Simulation summary

Compound  Symmetry  Case  Functional  Remark  Result  experimental value
BaTi$_2$As$_2$O  P4/mmm, #123  Na replacing Ba, 1/4 substitution  PBEsol  -  D(E) averaged from about 0.4 eV below to about 0.4 eV above E$_F$ 0.600 states/eV per atom  -
MnCo$_3$  Pm-3m, #221  -  PBEsol  -  D(E) averaged from about 0.4 eV below to about 0.4 eV above E$_F$ 1.428 states/eV per atom; electron spin polarization in an energy window around E$_F$ 36.36 %; G$_H$ 167.9 GPa; VRH Young's modulus 387.9 GPa; maximum atom-resolved spin moment 2.076 μ_B; alloy formation energy referenced to the Fm-3m phases of manganese and cobalt -1.803 meV per atom  Co0.75Mn0.25 (alloy, Fm-3m): ordered moment = 0.6 μB (for Co, average moment)
WMoN  I-4m2, #119  neutral N-site vacancy (next to 2 Mo and 4 W), periodic cell with 30 atoms  r2SCAN  -  D(E) averaged from about 0.4 eV below to about 0.4 eV above E$_F$ 0.544 states/eV per atom  -
Hf$_2$ZrCN$_2$  P3m1, #156  -  optB88-vdW  -  D(E) averaged from about 0.4 eV below to about 0.4 eV above E$_F$ 0.279 states/eV per atom  -
LiAg$_2$Ga  Fm-3m, #225  -  PW91  -  D(E) averaged from about 0.4 eV below to about 0.4 eV above E$_F$ 0.293 states/eV per atom  -
CoSi2  R-3m  Pt substituting for Co, under -1% of biaxial strain in the (111) plane, 1 in 8  PBEsol  -  D(E) averaged from about 0.4 eV below to about 0.4 eV above E$_F$ 0.312 states/eV per atom  -
Ba$_3$Al$_2$Si$_2$  Immm, #71  -  RPBE  -  D(E) averaged from about 0.4 eV below to about 0.4 eV above E$_F$ 0.498 states/eV per atom  -
2H-barium cobaltite  P6$_3$/mmc, #194  Sr replacing Ba, x_Sr = 25%  revTPSS  doubtful: the cells may differ in a second way, such as a distortion that only some of them made, so their differences needn't come from the stated change  D(E) averaged from about 0.4 eV below to about 0.4 eV above E$_F$ 0.388 states/eV per atom  -
TiH  Fm-3m  Hf substituting for Ti, 1 in 16  LDA  -  D(E) averaged from about 0.4 eV below to about 0.4 eV above E$_F$ 0.885 states/eV per atom  -
Hf$_5$ZrN$_6$  P-6m2, #187  W replacing Hf (site 3 of 3), x_W = 6.67%  PBE  -  D(E) averaged from about 0.4 eV below to about 0.4 eV above E$_F$ 0.266 states/eV per atom  -
Li$_2$Sn$_5$  P4/mbm, #127  Ga replacing Li, 1/8 substitution  PBEsol  doubtful  D(E) averaged from about 0.4 eV below to about 0.4 eV above E$_F$ 0.383 states/eV per atom  -
AuCu$_3$  P-6m2, #187  -  SCAN  -  D(E) averaged from about 0.4 eV below to about 0.4 eV above E$_F$ 0.301 states/eV per atom  -